Computed values

monoclinic Ge1 Pd1 Pt2 (C2/m, monoclinic) by r2SCAN → elastic stiffness C44 61.0 GPa, elastic stiffness C55 82.4 GPa, elastic stiffness C66 47.3 GPa, elastic stiffness C15 -18.9 GPa, elastic stiffness C25 -8.0 GPa, elastic stiffness C35 -10.0 GPa
orthorhombic Ga1 O6 Y3 (Cmc2₁, orthorhombic) by r2SCAN → mean Y Bader volume 12.4 Å³, mean Ga Bader volume 9.3 Å³, mean O Bader volume 14.3 Å³
monoclinic Br4 Cr1 H1 (C2/c, monoclinic) by r2SCAN+U+rVV10 → hole effective mass at 16° from [101] 2.7 mₑ, hole effective mass at 12° from [101̄] 3.8 mₑ, m_h* along b 22 mₑ
triclinic Ga1 S1 Se1 (P1, triclinic) by r2SCAN+rVV10 → formation energy per atom -0.55 eV/atom
rhombohedral Br1 Cl4 Na5 (R3̄m, rhombohedral) by r2SCAN → volume per atom 22.9 A^3/atom
monoclinic As1 Au1 S4 Tl2 (P2₁/m, monoclinic) by r2SCAN+rVV10 → formation energy per atom -0.29 eV/atom
hexagonal Ba2 Mg12 Si7 (P6̄, hexagonal) by r2SCAN + spin-orbit coupling → valence-band spin splitting 0.00 meV, conduction-band spin splitting 3 meV
tetragonal Al2 Cu1 Fe1 (P4/mmm, tetragonal) by r2SCAN → L* value 75, colour parameter a* 8, CIELAB b* (+ yellow, − blue) 1, chroma C* 8
Ti2Pd3In (P-3m1) by r2SCAN → shear modulus μ 33.9 GPa, Young's modulus E 94.6 GPa, Poisson's ratio ν 0.40, density 9.00 g/cm3, incompressibility K 151 GPa, universal anisotropy 2.2
hexagonal Hf1 Ti2 (P6/mmm, hexagonal) by r2SCAN → bulk modulus K 105 GPa
monoclinic Ca6 Pd1 Rh1 (C2/m, monoclinic) by r2SCAN+rVV10 → μ_Rh 0.06 μ_B
monoclinic Co6 Mg1 O16 Zn4 (Cm, monoclinic) by r2SCAN+U → convex hull distance ΔE_hull 132 meV/atom, density 5.56 g/cm3
triclinic Cl6 F2 Po1 (P1̄, triclinic) by r2SCAN+rVV10 → electron mass 13° off the a-axis 0.51 mₑ, effective electron mass at 17° to the ab-plane normal 0.67 mₑ, electron effective mass perpendicular to the ac plane 7.3 mₑ
hexagonal Ac1 Al2 (P6/mmm, hexagonal) by r2SCAN → distance between nearest aluminum atoms 2.61 Å, nearest-neighbour Ac–Al distance 3.53 Å
monoclinic Ir1 K2 O4 Rb2 (C2/m, monoclinic) by r2SCAN → elastic stiffness C46 3.4 GPa
tetragonal Ge4 Ni2 Ti1 Zr1 (P4mm, tetragonal) by r2SCAN → elastic stiffness C11 225 GPa, elastic stiffness C12 93.0 GPa, elastic stiffness C13 91.8 GPa, elastic stiffness C33 185 GPa, elastic stiffness C44 95.9 GPa, elastic stiffness C66 99.2 GPa
orthorhombic N1 Nb2 Pt1 (Cmcm, orthorhombic) by r2SCAN → main component V_zz of the EFG tensor at N -0.71 ×10²¹ V/m², nitrogen electric field gradient (EFG) asymmetry parameter 0.05, magnitude of C_Q(N) 0.351 MHz, highest ν_NQR(N) 0.268 MHz
Cu7Zn5 (Cm) by r2SCAN → nearest-neighbour Cu–Zn distance 2.51 Å, distance between nearest copper atoms 2.52 Å
monoclinic Be1 Br4 Cs1 K1 (P2₁/m, monoclinic) by r2SCAN+rVV10 → nearest-neighbour Be–Br distance 2.18 Å, nearest-neighbour K–Br distance 3.24 Å, nearest-neighbour Cs–Br distance 3.58 Å
ZrTiNi2Cu2Al2 (P-4m2) by r2SCAN → shear modulus μ 64.2 GPa, Young's modulus E 170 GPa, Poisson's ratio ν 0.32, density 6.63 g/cm3, incompressibility K 158 GPa, universal anisotropy 0.71
monoclinic F5 In1 Na1 Rb1 (C2/c, monoclinic) by r2SCAN shifted to the HSE06 gap → photon energy at which the direct absorption coefficient reaches 1 μm⁻¹ 7.51 eV, computed E_onset − E_g 0.32 eV, photon energy at which the direct absorption coefficient reaches 10 μm⁻¹ 8.10 eV, direct optical absorption coefficient α at λ = 589 nm 0.00 per μm, limiting efficiency of a 0.5-micrometre-thick solar cell based on the direct absorption spectrum 0.0 %
monoclinic Ru2 Ta1 Te6 (C2/m, monoclinic) by r2SCAN+rVV10 → volume per atom 26.0 A^3/atom
triclinic Li2 O7 W2 (P1̄, triclinic) by HSE06 → computed minimum direct band gap 5.20 eV, computed fundamental gap including spin–orbit effects 5.11 eV, computed minimum direct band gap with spin-orbit coupling 5.18 eV [measured: band gap 4.03 eV (powder, UV-Vis diffuse reflectance)]
CaFe5O7 (P21/m) by r2SCAN+U → max. atomic-sphere spin moment m_s 3.96 μ_B, mean spin-splitting energy over the uppermost 1 eV of the occupied bands 0.000 eV, avg. spin splitting (CBM to CBM + 1 eV) 0.00 eV, energy by which the best altermagnetic configuration is favored over the best non-altermagnetic one 10 meV per magnetic atom